C6H2Br2N2O (P212121): theory against experiment

Volume
- calculated, r²SCAN+rVV10: 13.71 Å³/atom
- calculated, r²SCAN+D3(BJ)-ATM: 14.19 Å³/atom
- calculated, rVV10: 13.79 Å³/atom
- calculated, r²SCAN+D3(BJ): 14.03 Å³/atom
- calculated, HSE06+D3: 14.78 Å³/atom
- measured: 13.87 Å³/atom (200 K, diffraction)